Computed values

At the r²SCAN+rVV10 level, ClCsCu2I2 (P21/m, no. 11) shows a formation energy per atom of -0.90 eV atom⁻¹.

At the r²SCAN+rVV10 level, BaFS2Sb (P-1, no. 2) shows a formation energy per atom of -2.00 eV atom⁻¹.

At the r2SCAN level, FeGeNi2 (P21/m, no. 11) shows a formation energy per atom of -0.14 eV atom⁻¹. Measurements on FeGeNi2 (alloy, Pm-3m) find a formation enthalpy of -103.2 kJ/mol (high-temperature direct reaction calorimetry).

According to r2SCAN, La2MgPd4Ga3 (P-4m2) has a formation energy per atom of -0.82 eV atom⁻¹.

At the r2SCAN level, ordered SrPt2Sn0.5Si1.5 (P-4m2, no. 115) shows a formation energy per atom of -0.91 eV atom⁻¹.

At the r2SCAN level, Au2Ga2Ni3 (R-3m, no. 166) shows a formation energy per atom of -0.18 eV atom⁻¹.

According to r²SCAN+U, FeIn2O8Pu (Cmmm, no. 65) has a formation energy per atom of -2.00 eV atom⁻¹.

At the r2SCAN level, Sc6Ru5Rh (Immm) shows a formation energy per atom of -0.66 eV atom⁻¹.

According to r2SCAN, AlGeRu2 (Pmma, no. 51) has a formation energy per atom of -0.51 eV atom⁻¹.

At the r2SCAN level, NdPt (Pnma, no. 62) shows a formation energy per atom of -1.25 eV atom⁻¹. In the lab, it shows a formation enthalpy of -208.8 kJ/mol (direct synthesis calorimetry at 1477 K).

At the r²SCAN+rVV10 level, As2SbSr4 (I-42d, no. 122) shows a formation energy per atom of -1.27 eV atom⁻¹.

At the r2SCAN level, Ba3LaO12ReWZn (R3m, no. 160) shows a formation energy per atom of -2.68 eV atom⁻¹.

According to r²SCAN+rVV10, La3ScSe4 (Cmmm, no. 65) has a formation energy per atom of -2.11 eV atom⁻¹.

According to r2SCAN, AuPd2Sr8 (C2/m, no. 12) has a formation energy per atom of -0.39 eV atom⁻¹.

According to r²SCAN+U, O8P2SrV (P-1, no. 2) has a formation energy per atom of -2.68 eV atom⁻¹.

According to r2SCAN, Cs2PbCdO4 (I-4) has a formation energy per atom of -1.28 eV atom⁻¹.

According to r²SCAN+U, CuLa2O6Pt (P21/m, no. 11) has a formation energy per atom of -2.35 eV atom⁻¹.

According to r2SCAN, CaMn4Al8 (I4/mmm) has a formation energy per atom of -0.29 eV atom⁻¹.

At the r²SCAN+rVV10 level, CaRb2Te4U (P2/m, no. 10) shows a formation energy per atom of -1.40 eV atom⁻¹.

At the r2SCAN level, MnSe4TiV (Cm, no. 8) shows a formation energy per atom of -1.14 eV atom⁻¹.

At the r2SCAN level, Ni5PdS8 (F-43m, no. 216) shows a formation energy per atom of -0.44 eV atom⁻¹.

According to r2SCAN, Ag2Au5Ge2 (P-1, no. 2) has a formation energy per atom of 0.07 eV atom⁻¹.

According to r2SCAN, Ca2InZn (P4/mmm, no. 123) has a formation energy per atom of -0.41 eV atom⁻¹.

According to r2SCAN, TaFe2Al5 (I4/mmm) has a formation energy per atom of -0.25 eV atom⁻¹.

At the r2SCAN level, Mg5Au4Sn (P4/mmm) shows a formation energy per atom of -0.51 eV atom⁻¹.

At the r2SCAN level, MgPRh (P-62m, no. 189) shows a formation energy per atom of -0.81 eV atom⁻¹.

At the r2SCAN level, In4MgMnS8 (R3m, no. 160) shows a formation energy per atom of -0.95 eV atom⁻¹.

At the r²SCAN+rVV10 level, Ag4BrCl6 (Cm, no. 8) shows a formation energy per atom of -0.50 eV atom⁻¹.

At the r2SCAN level, InLa5Sn3 (P63/mcm, no. 193) shows a formation energy per atom of -0.79 eV atom⁻¹.

At the r2SCAN level, La2Ni3 (Cmcm, no. 63) shows a formation energy per atom of -0.26 eV atom⁻¹.

According to r2SCAN, Hf4ZnInC2 (P-6m2) has a formation energy per atom of -0.71 eV atom⁻¹.

At the r2SCAN level, Se12Ti7 (P-1, no. 2) shows a formation energy per atom of -1.33 eV atom⁻¹.